First-principles data

CGe₄Sn₃ (space group No. 156), -2.25% biaxial strain parallel to (101̄0) | SevenNet-0 (machine-learned potential) | atomic volume 23.7 Å³/atom
Nb2O5 (space group Cmmm), -1.2% uniaxial strain along [100] | PBE | theoretical lowest direct bandgap 2.288 eV [measured: unstrained Nb2O5 (orthorhombic T-phase, Pbam): band gap 3.42 eV (powder, UV-vis spectroscopy)]
AgSc₂Sn (space group No. 216), with the lattice vectors of Li₂AgSn | PBEsol | average DOS within approximately ±0.2 eV of the Fermi level 1.832 states/eV per atom | ⟨v_F⟩ 1.462 10⁵ m/s
Bi₂Na₂O₃Se (space group No. 44) | HSE06@PBE | theoretical E_g 2.29 eV
Ni3Sb (space group P63/mmc), +0.5% biaxial strain in the (0001) plane | PET-OMAD-S (machine-learned potential) | elastic strain energy 0.527 meV per atom | mean in-plane normal stress in the tension-positive convention 1.338 GPa
MgZnO2 (space group R-3m) | PBE | crystallographic density D_x 5.110 g/cm^3 | avg. NN distance r_NN 2.135 Å | lattice parameter a 3.042 Å | lattice parameter c 14.81 Å | shortest interatomic distance involving Zn 2.168 Å
GeSi5C5Sn (space group P3m1), +1% biaxial strain in the (0001) plane, other dimensions held | revTPSS | average DOS within approximately ±0.4 eV of the Fermi level 0.114 states/eV per atom
Cl₂P₂VZr, freestanding sheet | revPBE | average DOS within approximately ±0.2 eV of the Fermi level 0.567 states/eV per atom | spin polarization near the Fermi level 84.48 % | maximum spin magnetic moment on a single atom 0.861 μB
AgLiO₆Ta₂ (space group No. 155), +1.5% biaxial strain parallel to (0001) | PBEsol | elastic strain energy 3.515 meV per atom | mean in-plane normal stress in the tension-positive convention 3.492 GPa
CuO₄Sr₂ (space group No. 139), +3% strain applied along the [001] axis | LDA | average transverse strain -0.685 %
MnNi₂Pd (space group No. 99) | LDA | average DOS within approximately ±0.2 eV of the Fermi level 1.254 states/eV per atom | spin polarization near the Fermi level -60.37 % | maximum spin magnetic moment on a single atom 3.717 μB
LiC (space group P-6m2) | PBE | atomic volume 8.3 Å³/atom [measured: LiC (Immm): volume 11.99 Å³/atom (diffraction)]
Si₂TiV (space group No. 166) | PBEsol | crystallographic density D_x 4.290 g/cm^3 | avg. NN distance r_NN 2.447 Å | lattice parameter a 3.447 Å | lattice parameter c 17.49 Å | ⟨d⟩ from the V site to its 6 NNs 2.426 Å
CuIr3Ni2 (space group P3m1) | PBEsol | theoretical E_g 0.00 eV
Bi₂Ni₂SrTi (space group No. 160), under biaxial strain of +1.6% in the (0001) plane, other dimensions fixed | PBEsol (remark: doubtful) | average DOS within approximately ±0.2 eV of the Fermi level 0.248 states/eV per atom
MnMo₃P₄ (space group No. 187), P = 5 GPa | r2SCAN | net magnetic moment μ 0.13 Bohr magnetons per atom